Computed values

Ca2Zn5Si3 [P-4m2] | DFT (r2SCAN) | E_f: -0.24 eV atom⁻¹
Y3ZrIr8 [R3m] | DFT (r2SCAN) | E_f: -0.83 eV atom⁻¹
MgCrRh4Ga2 [P4/mmm] | DFT (r2SCAN) | E_f: -0.63 eV atom⁻¹
orthorhombic FePt [Pmma] | DFT (r2SCAN) | E_f: -0.30 eV atom⁻¹; vs measured: FePt (P4/mmm): formation enthalpy -45.9 kJ/mol, or -0.238 eV per atom (give or take 0.02)
tetragonal As4GeY5 [I4/m] | DFT (r2SCAN) | E_f: -1.59 eV atom⁻¹
triclinic C12H17N3O2S [P-1] | r2SCAN+rVV10 | E_f: -0.17 eV atom⁻¹
Co2Pd [Fd-3m] | DFT (r2SCAN) | E_f: 0.02 eV atom⁻¹
orthorhombic Bi2Si2Y5 [Cmce] | r2SCAN+rVV10 | E_f: -0.97 eV atom⁻¹
Cu2CoO4 [Fd-3m] | r2SCAN+U | E_f: -0.92 eV atom⁻¹
hexagonal Fe6Ge4HfSi2 [P6/mmm] | DFT (r2SCAN) | E_f: -0.26 eV atom⁻¹
hexagonal Al3Hf2Ta2 [P6/mmm] | DFT (r2SCAN) | E_f: -0.41 eV atom⁻¹
Rb2Cu2US4 [C2/m] | DFT (r2SCAN) | E_f: -1.30 eV atom⁻¹